Calculations on NbV2Ir5 [Amm2] with PBEsol yield a longitudinal speed of sound in a polycrystal of 5.647 km/s, a transverse speed of sound in a polycrystal of 3.142 km/s and an elastic Debye temperature of 431.3 K.

Calculations on BaO [F4̄3m, cubic] with BEEF-vdW yield a longitudinal speed of sound in a polycrystal of 3.560 km/s, a transverse speed of sound in a polycrystal of 1.438 km/s and an elastic Debye temperature of 161.9 K. Measurements on BaO (NaCl type, Fm-3m) find a Debye temperature of 291 K (from elastic constants). Measurements on BaO (rock salt, Fm-3m) find a longitudinal speed of sound of 4.489 km/s (280 K, adiabatic, Hill average of single-crystal constants, ultrasonic pulse) and a transverse speed of sound of 2.43 km/s (298 K, adiabatic, Hill average of single-crystal constants, ultrasonic pulse).

With MACE-MPA-0 (machine-learned potential), we obtain for Y₂SrO₄ [Fd3̄m, cubic] a longitudinal speed of sound in a polycrystal of 5.897 km/s, a transverse speed of sound in a polycrystal of 2.972 km/s and an elastic Debye temperature of 385.1 K. Experiment gives Y2SrO4 (Pnma) a longitudinal speed of sound of 6.175 km/s (polycrystal, 99% dense, ultrasonic pulse-echo), a transverse speed of sound of 3.479 km/s (polycrystal, 99% dense, ultrasonic pulse-echo) and a Debye temperature of 471 K (ceramic, from elastic constants, 98.8% dense, sound velocity).

Calculations on CrTaC2 [P4/mmm] with PBEsol yield a longitudinal speed of sound in a polycrystal of 7.099 km/s, a transverse speed of sound in a polycrystal of 4.225 km/s and an elastic Debye temperature of 646.6 K.

With PET-OMat-S (machine-learned potential), we obtain for FeMn₂As [F4̄3m, cubic] a longitudinal speed of sound in a polycrystal of 5.768 km/s, a transverse speed of sound in a polycrystal of 2.934 km/s and an elastic Debye temperature of 431.6 K.

Calculations on CoRhMnTi [F4̄3m, cubic] with MACE-MPA-0 (machine-learned potential) yield a longitudinal speed of sound in a polycrystal of 5.887 km/s, a transverse speed of sound in a polycrystal of 2.801 km/s and an elastic Debye temperature of 391.3 K.

With MACE-MPA-0 (machine-learned potential), we obtain for Mo₁₃Nb₃ [Pm3̄m, cubic] a longitudinal speed of sound in a polycrystal of 6.707 km/s, a transverse speed of sound in a polycrystal of 3.279 km/s and an elastic Debye temperature of 434.0 K.

With GFN1-xTB (tight binding), we obtain for Al3Ga2NP4 [P1] a longitudinal speed of sound in a polycrystal of 6.436 km/s, a transverse speed of sound in a polycrystal of 3.618 km/s and an elastic Debye temperature of 444.2 K.

With PBEsol, we obtain for Ni₅Mn [Cmmm, orthorhombic] a longitudinal speed of sound in a polycrystal of 6.219 km/s, a transverse speed of sound in a polycrystal of 3.417 km/s and an elastic Debye temperature of 515.4 K.

With PBEsol, we obtain for Mg₄HgCdS₄Se₂ [Pm, monoclinic] a longitudinal speed of sound in a polycrystal of 4.388 km/s, a transverse speed of sound in a polycrystal of 2.010 km/s and an elastic Debye temperature of 232.2 K.

Calculations on RhNi3 [I4/mmm] with PBEsol yield a longitudinal speed of sound in a polycrystal of 6.127 km/s, a transverse speed of sound in a polycrystal of 3.283 km/s and an elastic Debye temperature of 486.4 K.

Calculations on PtNi3 [R-3m] with PBEsol yield a longitudinal speed of sound in a polycrystal of 5.337 km/s, a transverse speed of sound in a polycrystal of 2.802 km/s and an elastic Debye temperature of 411.5 K.

Calculations on GaFeMnV [F4̄3m, cubic] with PET-OMat-S (machine-learned potential) yield a longitudinal speed of sound in a polycrystal of 6.307 km/s, a transverse speed of sound in a polycrystal of 3.434 km/s and an elastic Debye temperature of 498.1 K.

With MACE-MPA-0 (machine-learned potential), we obtain for TaBaO₃ [Pm3̄m, cubic] a longitudinal speed of sound in a polycrystal of 5.481 km/s, a transverse speed of sound in a polycrystal of 2.894 km/s and an elastic Debye temperature of 398.4 K.

With r2SCAN, we obtain for BiAgSr [F4̄3m, cubic] a longitudinal speed of sound in a polycrystal of 3.077 km/s, a transverse speed of sound in a polycrystal of 1.641 km/s and an elastic Debye temperature of 174.6 K.

With PBEsol, we obtain for Ga₄Pt₂Pd₂La₃ [Immm, orthorhombic] a longitudinal speed of sound in a polycrystal of 3.768 km/s, a transverse speed of sound in a polycrystal of 1.655 km/s and an elastic Debye temperature of 202.7 K.